Computed values

## BaSrIrO4 in I4mm, +0.8% biaxial strain in the (001) plane
GGA-PBEsol results
computed electronic band gap: 0.00 eV

## YScSi2O7 in C2
r²SCAN results
computed electronic band gap: 5.29 eV

## ordered AgGa0.5Al0.5S2 in Aem2
HSEsol results
computed electronic band gap: 1.30 eV

## wurtzite cadmium selenide
HSE06 results
computed electronic band gap: 1.66 eV
experimental value: band gap 1.7 eV (300 K)

## ordered AgMg0.5Hg0.5AsS3 in P1, uniaxial [100] strain of -1.5%
HSE06+D3(BJ) results
computed electronic band gap: 2.37 eV

## ordered W0.5Mo0.5S2, isolated sheet, both in-plane lattice constants changed by +1.5%
TPSS results
computed electronic band gap: 1.56 eV

## ordered W0.5Mo0.5SSe in P-6m2
HSE06@PBE results
computed electronic band gap: 1.01 eV
experimental value: W0.5Mo0.5SSe (alloy, P63/mmc): optical gap 1.74 eV (nanostructure, UV-Vis absorbance)

## ordered CdS0.4Se0.2Te0.4 in I-4m2, uniaxial [001] strain of +2.4%
HSE06+D3(BJ) results
computed electronic band gap: 1.15 eV

## rock salt lead selenide
HSE06 results
computed electronic band gap: 0.69 eV
experimental value: band gap 0.28 eV (cubic)

## Ga1 N3 Sc2 in I4/mmm
GGA-PBEsol results
computed electronic band gap: 0.32 eV

## La1 Na1 O6 Sr1 Te1 in F-43m
HSE06 results
computed electronic band gap: 5.12 eV

## NbRh in Pmma, -2% uniaxial strain along [010]
SCAN results
computed electronic band gap: 0.00 eV
experimental value: unstrained NbRh (B19, Pmma): band gap 0 eV (a metal, no gap)

## Si4Ge3 in C2/m
LDA results
computed electronic band gap: 0.00 eV

## Mg1 O2 Sn1 in P4mm
PBE0+D3(BJ) results
computed electronic band gap: 2.91 eV

## Ag2 As2 Sr1 in P4/nmm
GGA-PBEsol results
computed electronic band gap: 0.00 eV

## Al2 C1 S1 in R3m, ε = +2% along [11-20], all other strain components zero
PBE0 results
computed electronic band gap: 2.34 eV

## C2 Co1 N2 S2, isolated sheet, uniaxial ΔL/L_0 = +6% along the in-plane direction orthogonal to a shortest lattice vector
GGA-PBE results
computed electronic band gap: 0.00 eV

## zinc blende gallium phosphide, using the AlP cell parameters
GW (G₀W₀@LDA) results
computed electronic band gap: 2.31 eV
experimental value: unstrained GaP (zinc blende, F-43m): band gap 2.26 eV (indirect)

## high-temperature clinoenstatite (magnesium metasilicate), at a pressure of 2.5 GPa
GLLB-SC results
computed electronic band gap: 8.59 eV
experimental value: MgSiO3 (enstatite, Pbca) at ambient pressure: band gap 8.8 eV (300 K, normal-incidence specular reflectance)

## chromium nitride (CrN) in P-6m2, using the WN cell parameters
WC results
computed electronic band gap: 0.00 eV

## Cd2 Cr1 Fe1 Pt2 in R3m
GGA-PBE results
remark: not the ground state
computed electronic band gap: 0.00 eV

## GST (Ge2Sb2Te5) in Cm, uniaxial [001] strain of -3%
HSE06 results
computed electronic band gap: 0.00 eV
experimental value: unstrained Ge2Sb2Te5 (hexagonal, P-3m1): optical gap 0.5 eV

## defect chalcopyrite zinc indium telluride, at a pressure of 6 GPa
HSE06@PBE results
computed electronic band gap: 1.18 eV
experimental value: ZnIn2Te4 (I-4) at ambient pressure: band gap 1.4 eV (roughly, a direct gap, at an unstated temperature, by optical absorption)

## LiBiMoO6 in Imma
GGA-PBEsol results
computed electronic band gap: 1.44 eV

## Pb1 Sn1 Te2 in P4/mmm
revPBE results
computed electronic band gap: 0.00 eV

## bcc silver
r²SCAN results
computed electronic band gap: 0.00 eV
experimental value: Ag (Fm-3m): band gap 0 eV (a metal, no gap)

## Sb2Te3, sheet, +1% biaxial strain in its plane
revPBE+SOC results
computed electronic band gap: 0.40 eV

## lead bromide (PbBr2) in P-3m1
HSE06 results
computed electronic band gap: 3.30 eV
experimental value: PbBr2 (Pnma): optical gap 3.93 eV (8 K, two-photon excitation spectroscopy)

## ordered Hf0.5Zr0.5N in P-3m1, using the HfMoN2 cell parameters
AM05 results
computed electronic band gap: 0.00 eV

## ordered AlP0.5As0.5 in P-4m2, shear strain of +1.5% between the [100] and [001] directions
GGA-PBEsol results
computed electronic band gap: 1.10 eV

## BaFe2HfO6 in R3
r²SCAN results
computed electronic band gap: 1.74 eV

## Hf4S7Se in P3m1
rev-vdW-DF2 results
computed electronic band gap: 0.48 eV